MEAM (force field) predicts that 4H-SiC [P63mc] (-2% uniaxial strain along [0001]) has a volume of 10.2 Å³/atom. Experiment gives unstrained SiC (51-layer polytype, R3m) a volume of 10.34 Å³/atom (diffraction).

DFT-PBEsol gives OsSbS [P2₁/c, #14] (+3% [100] uniaxial strain) an electron effective mass m* of 0.73 m_0.

PBE+D3(BJ) predicts that Re₂SSeTe₂ [P3m1, #156] has a volumetric mass density of 9.989 g/cm^3, an average nearest-neighbor distance of 2.542 angstrom, a lattice constant a of 3.272 angstrom, a cell length c of 13.25 angstrom and an average of the 6 shortest interatomic distances from the Re site of 2.599 angstrom.

DFT-PBEsol gives a two-dimensional structure of NbSSe (remark: doubtful) an electron work function of 5.85 eV.

RPBE predicts that a two-dimensional structure of TaTiS₄ (tantalum titanium sulfide) has an electronic density of states near the Fermi level (within about 0.2 eV) of 0.585 states/eV per atom, a near-EF spin polarization of 36.41 % and a largest local magnetic moment (spin contribution) of 0.325 μ_B.

DFT-PBE gives TaZrCN [R3m] (remark: doubtful: it includes the strain energy of another functional's geometry) a formation energy of -1.24 eV atom⁻¹.

PET-OMat-S (machine-learned potential) predicts that intermetallic ScOs₂ [P6₃/mmc, #194] (+1% [11̄00] uniaxial strain) has a strain energy Es of 0.843 meV atom⁻¹ and a uniaxial stress (+ tensile, − compressive) of 1.591 GPa.

DFT-PBE gives Pd4Pt2Si3 [Amm2] an electronic density of states near the Fermi level (within about 0.2 eV) of 0.209 states/eV per atom.